Ti-Mo-Ir compound TiMo5Ir2 (P-4m2) | PBEsol | formation energy: -0.24 eV/atom
Sc-Ni-Sn compound Sc2Ni2Sn (Immm) | vdW-DF2 | DOS within ~0.2 eV of EF: 0.655 states/eV per atom
antimony(V) oxide (Fdd2), biaxially strained by -1% in the (001) plane | r2SCAN+D3(BJ)-ATM | average ε∞: 3.866 | static refractive index n(0) averaged over directions: 1.966; vs expt.: unstrained Sb2O5 (phase not stated): refractive index 2 (mean index)
Hf-Mn-Ru-Rh compound HfMnRuRh (F-43m) | PET-OMat-S (machine-learned potential) | compression modulus: 173 GPa
ruthenium platinum oxide (RuPtO4) (Cmmm) | r2SCAN (remark: without LO-TO splitting) | highest-frequency Γ mode without LO–TO splitting: 734 cm⁻¹
ordered Mg0.25Zn0.75S0.5Se0.25Te0.25 (Pm) | HISS | theoretical electronic band gap: 2.18 eV
scandium sulfide (Sc3S2) (R-3m), +2.25% [11-20]/[0001] shear strain | M11-L (remark: doubtful: the run may have ended in a false, metastable or unconverged electronic or spin state) | DOS within ~0.2 eV of EF: 0.548 states/eV per atom
aluminium phosphate (Cmmm) | r2SCAN | crystal density: 4.216 g/cm³ | mean nearest-neighbour (NN) spacing: 1.717 Å | unit-cell parameter a: 5.776 Å | cell length b: 6.195 Å | length of lattice vector c: 2.684 Å | ⟨d⟩ from the P site to its 6 NNs: 1.721 Å; vs expt.: AlPO4 (berlinite, P3121): density 2.618 g/cm³ (calculated from X-ray cell)
zirconium nickel tin (P6_3mc) | HSE06 | theoretical electronic band gap: 0.00 eV; vs expt.: ZrNiSn (half-Heusler, F-43m): band gap 0.5 eV (single crystal, angle-resolved photoemission spectroscopy)
calcium gold arsenide (CaAuAs) (P-62m) | PET-OMAD-S (machine-learned potential) | softest optical mode frequency at q = 0 (negative if unstable): 46.75 cm⁻¹
barium lanthanum niobium oxide (Ba2LaNbO6) (C2/m), uniaxially strained by +2% along [100], zero transverse strain | LC-ωPBE | theoretical direct gap Eg,dir: 10.08 eV | ΔE vs. the undeformed cell: 4.277 meV atom⁻¹ | tension-positive uniaxial stress: 4.174 GPa
NbNi2 (Fd-3m) | SG4 | softest optical mode frequency at q = 0 (negative if unstable): 90.11 cm⁻¹
Ba2HfZrSi2O10 (P-1) | PBEsol (remark: doubtful) | mean atomic volume: 14.2 Å3/atom
AsAuSi (R3m) | PET-MAD-S 1.6+D3(BJ) (machine-learned potential) | mean atomic volume: 22.5 Å3/atom
As2C2TaTi3 (P3m1) | HSEsol+SOC | theoretical electronic band gap: 0.00 eV
HfTaF6 (Fm-3m) | SevenNet-l3i5 (machine-learned potential) (remark: without LO-TO splitting) | highest-frequency Γ mode without LO–TO splitting: 512 cm⁻¹
yttrium zinc copper silicide (YZnCuSi2) (I-4m2) | PBEsol (remark: without LO-TO splitting) | highest-frequency Γ mode without LO–TO splitting: 474 cm⁻¹
La-Sc-Ga compound LaSc2Ga3 (P4/mmm), +1.6% (001) biaxial strain, out-of-plane dimension fixed | r2SCAN | mean nearest-neighbour (NN) spacing: 2.990 Å | minimum distance from Ga to its nearest neighbors: 2.924 Å | maximum distance from Ga to its first-shell neighbors: 3.524 Å
CsMg2Cd2P3 (P4mm) | PBEsol | hole effective mass (harmonic mean over directions): 0.498 m₀ | arithmetic mean of the Voigt and Reuss shear moduli: 19.96 GPa | VRH Young's modulus: 49.82 GPa | elastic stiffness c11: 88.89 GPa | elastic stiffness c12: 18.18 GPa
CSi7 (Pmm2) | r2SCAN | compression modulus: 110 GPa
Br5Cs2MoO (I4mm), biaxially strained by -3% in the (001) plane | HSE06 (remark: without LO-TO splitting) | highest-frequency Γ mode without LO–TO splitting: 1017 cm⁻¹
ordered TaW0.5Mo0.5 (P4mm) | r2SCAN | phonon-limited basal-plane resistivity at 300 K: 5.716 μΩ cm | c-axis electron-phonon resistivity at 300 K: 6.488 μΩ cm | electron-phonon mass enhancement parameter λ: 0.300 | electron mean free path at 300 K: 13.38 nm
BiSbSeTe2 (P2/m), uniaxially strained by +1.5% along [010], zero transverse strain | rVV10 | softest optical mode frequency at q = 0 (negative if unstable): 37.55 cm⁻¹
Ta2NbAu6 (R-3m) | r2SCAN | mean atomic volume: 17.1 Å3/atom